First-principles data

When an As_S center in trigonal Ga4TeSe2S in No. 156 (1-in-4 replacement) is calculated with rev-vdW-DF2, the theoretical HOMO-LUMO gap is 0.000 eV. We ran MACE-MPA-0 (machine-learned potential) on the (11-20) surface of PdNi6 in R-3m (3.8 Å film) and found that its surface energy γ is 2.08 J/m². When PdPtGe in P4/nmm is calculated with MS-B86bl (remark: doubtful: it includes the strain energy of another functional's geometry), the E_f is -0.51 eV per atom. When a Te_Cl center in monoclinic CdC4N2H4Cl2 in No. 12 (1-in-4 replacement) is calculated with r2SCAN meta-GGA, the average bond length at the dopant site (6 nearest neighbors) is 3.255 Å and the ΔV/V (per-atom volumes) is 8.541 %. We ran DFT (PBEsol) on monoclinic Co7Ag in No. 8 and found that its D_calc is 9.642 g/cm^3, its mean nearest-neighbour (NN) spacing is 2.430 Å and its average nearest-neighbor distance around Ag (CN = 12) is 2.559 Å. When the (001) surface of FeNb2O6 in C2/m (11.9 Å film) is calculated with r²SCAN+rVV10, the magnetic moment is 0.44 μ_B/atom. When a neutral V_Hf center in rhombohedral Hf2Ti3Rh in No. 166 (24-atom supercell, referenced to the pure elements) is calculated with r2SCAN meta-GGA, the energy of formation is 3.87 eV. When a neutral V_Zn center (5-fold site) in tetragonal Ca2Zn3Ga4Al in No. 115 (40 atoms per supercell) is calculated with DFT (PBEsol), the D(E) averaged from about 0.4 eV below to about 0.4 eV above E_F is 0.322 states/eV per atom. When a Bi_Cu center in monoclinic CuMnBr6 in No. 12 (1-in-4 replacement) is calculated with rVV10 (remark: doubtful), the cell spin magnetic moment is 10 μB. We ran HSE06 hybrid DFT on a (110)-oriented film of Ca5Zn4Ge (thickness: approx. 10 Å, indexing: ordered cell) and found that its theoretical band gap is 0.00 eV. We ran r²SCAN+D3(BJ)+SOC on monoclinic Pd4AuSn in No. 12 and found that its D(E) averaged from about 0.2 eV below to about 0.2 eV above E_F is 0.382 states/eV per atom. When the (010) surface plane of orthorhombic VCr5 in No. 65 (film thickness 12.0 Å) is calculated with r2SCAN meta-GGA, the mean nearest-neighbour (NN) spacing is 2.427 Å, the distance between the top and bottom atomic planes of the slab is 10.07 Å and the minimum interatomic distance is 2.388 Å. We ran DFT (PBEsol) on a neutral Sn_Ga center (next to 2 Ga and 1 Sn) in orthorhombic Ba2Ga3Sn in No. 25 (24 atoms per supercell) and found that its D(E) averaged from about 0.4 eV below to about 0.4 eV above E_F is 0.478 states/eV per atom. We ran DFT (PBEsol) on a neutral H interstitial in RbMgBiCl6 in P312 (27-atom cell) and found that its theoretical widest band gap in the vicinity of the Fermi level is 2.512 eV and its theoretical HOMO-LUMO gap is 0.712 eV. When hexagonal VMoSi in No. 189 is calculated with r2SCAN meta-GGA, the cell parameter a is 6.634 Å, the c is 3.229 Å, the D_calc is 7.082 g/cm^3, the mean nearest-neighbour (NN) spacing is 2.465 Å and the minimum interatomic distance is 2.351 Å. We ran HSE06 hybrid DFT on the (110) surface plane of cubic Rb3Bi (film thickness 15.8 Å) and found that its theoretical lowest direct band-gap energy E_dir is 0.362 eV. When the (100) surface plane of tetragonal Sr2CuO2ClBr in No. 107 (film thickness 5.9 Å) is calculated with r2SCAN meta-GGA, the workfunction is 4.53 eV. When an In_Sn center (site 1 of 3) in orthorhombic Sr2Cu3ZnSn4 in No. 21 (1-in-12 replacement) is calculated with vdW-DF3-opt1 (remark: doubtful: it includes the strain energy of another functional's geometry), the ΔE_sub is 0.14 eV. We ran r2SCAN meta-GGA on a neutral Co vacancy (site 1 of 4) in NbMoCo8Al2 in P3m1 (36-atom cell, from the pure elements) and found that its energy of formation is 0.94 eV. We ran DFT-LDA on Ti3Co2Ga3 in P-62m and found that its D(E) averaged from about 0.2 eV below to about 0.2 eV above E_F is 0.522 states/eV per atom. We ran DFT (PBEsol) on rhombohedral RbAmO2F2 in No. 166 and found that its volume is 17.0 Å^3/atom. We ran HSE06 hybrid DFT on a sheet of Nb2WMo2S10 and found that its theoretical widest band gap in the vicinity of the Fermi level is 1.332 eV and its theoretical HOMO-LUMO gap is 0.000 eV. When a neutral V_Au center in tetragonal BaAu2AgGa in No. 119 (25-atom supercell, referenced to the pure elements) is calculated with HSE06 hybrid DFT (remark: doubtful: it includes the strain energy of another functional's geometry), the energy of formation is 0.52 eV. We ran HSE06 hybrid DFT on an Al_Cd center in tetragonal BeCdSi2As4 in No. 82 (1-in-4 replacement) (remark: doubtful: it includes the strain energy of another functional's geometry) and found that its ΔE_sub is 0.34 eV. When the (100) surface of Y3AsS2 in Immm (3.9 Å film) is calculated with HSE06 hybrid DFT, the workfunction is 2.65 eV. When spinel MgSc2Se4 in Fd-3m is calculated with HSE06 hybrid DFT, the theoretical band gap is 2.04 eV. Experiment gives it a band gap of 2.3 eV (powder, optical absorption). When Ga substituting for Zn in AgZn4In in F-43m (1 in 16) is calculated with r²SCAN+D3(BJ) (remark: doubtful), the D(E) averaged from about 0.4 eV below to about 0.4 eV above E_F is 0.280 states/eV per atom. When a neutral V_Ir center (site 3 of 3) in orthorhombic TiIr5 in No. 65 (36 atoms per supercell) is calculated with r2SCAN meta-GGA, the average outward displacement of the defect's nearest neighbors is -0.032 Å and the maximum host-atom displacement is 0.080 Å. We ran SOGGA11 on tetragonal CaMgLaAg in No. 99 and found that its D(E) averaged from about 0.4 eV below to about 0.4 eV above E_F is 0.852 states/eV per atom. When CaMg3Nb2N6 in P1 is calculated with r2SCAN meta-GGA, the average nearest-neighbor distance around Mg (CN = 5) is 2.208 Å. When monoclinic Pd5PtB4 in No. 5 is calculated with r2SCAN meta-GGA, the D_calc is 10.60 g/cm^3, the mean nearest-neighbour (NN) spacing is 2.140 Å, the cell parameter a is 9.157 Å, the lattice parameter b is 5.727 Å, the c is 5.373 Å and the β (conventional cell) is 121.0 °. When tetragonal SrAuAs in No. 109 is calculated with PET-OMAD-S (machine-learned potential), the volume is 24.4 Å^3/atom.